DFT results

crystal & space group & case & lab value & theory & remark & result \\
\hline
CdBe₂S₂Se & R3m & - & - & GGA-PBEsol & - & crystal density 4.163 g/cm³; average distance from each atom to its closest neighbor 2.204 Å; a-axis length 3.654 Å; cell length c 28.31 Å; mean distance between the beryllium site and the 4 closest atoms 2.186 Å \\
Ti₃InN & Pm-3m & - & - & MS-PBEl & - & volume 14.8 Å³ per atom \\
LuRuZn4 & F-43m & - & - & HISS+SOC & - & volume 15.1 Å³ per atom \\
UAl₂ (uranium dialuminide) & Fd-3m & - & - & HSE & - & net magnetization 1.07 μB per atom \\
Ru2FeAl & Fm-3m & - & - & DFT-LDA & not the ground state & minimum optical phonon frequency ω_min at the Γ point (imaginary modes negative) 212.0 cm^-1 \\
C₄N₄O₄Ge & P2₁/c & fixed C₄N₄O₄Si cell & - & HSE06+D3(BJ) & - & calculated band gap Eg 6.85 eV \\
In₅GaN₃As₃ & P3m1 & - & - & rev-vdW-DF2 & - & calculated band gap Eg 0.00 eV \\
GaB₃N₄ & Imm2 & - & - & HSE06@PBE & - & calculated band gap Eg 2.95 eV \\
PdAlCl₆ & P-1 & - & - & PBEsol+DMFT & - & largest persistent d-electron local moment in the paramagnet 0.660 μ_B; largest unscreened (instantaneous) d-shell local moment 1.141 μ_B \\
Fe₃Au₈ & C2/m & - & - & r²SCAN & - & density of states within about 0.4 eV of the Fermi energy 0.518 states/eV per atom; spin polarization near the Fermi level -49.31 %; Hill-averaged shear modulus GH 31.99 GPa; Young's modulus E in the Hill approximation 89.76 GPa; largest local spin magnetic moment μ_spin 3.425 μ_B; Poisson's ratio from the Hill-averaged bulk and shear moduli 0.403 \\
Ba₂Cd₄InSi₃ & P-4m2 & - & - & r²SCAN & - & crystal density 6.072 g/cm³; average distance from each atom to its closest neighbor 2.892 Å; a-axis length 4.667 Å; cell length c 11.59 Å; first-shell ⟨d⟩ at the Cd site 2.797 Å \\
Ta2NbSiC4 & P3m1 & - & - & rSCAN & - & calculated band gap Eg 0.00 eV \\
BaHfSb2O8 & C2/m & on the lattice of BaHfAs2O8 & - & mBEEF & doubtful & harmonic mean of the directional hole effective masses 2.716 m_0 \\
ZrW₂TiC₄ & C2/m & +2.4% (001) biaxial strain & - & GGA-PBEsol & - & density of states within about 0.2 eV of the Fermi energy 0.333 states/eV per atom; elastic strain energy 22.60 meV per atom; direction-averaged in-plane stress σip (positive for tension) 13.68 GPa \\
TlPS₃ & Immm & - & volume 24.65 Å³/atom (diffraction) & rSCAN & - & volume 25.4 Å³ per atom \\
Sc2FeZn4Ge2 & I4/mmm & spins alternating (001) planes & - & r²SCAN & - & net magnetization 0.00 μB per atom \\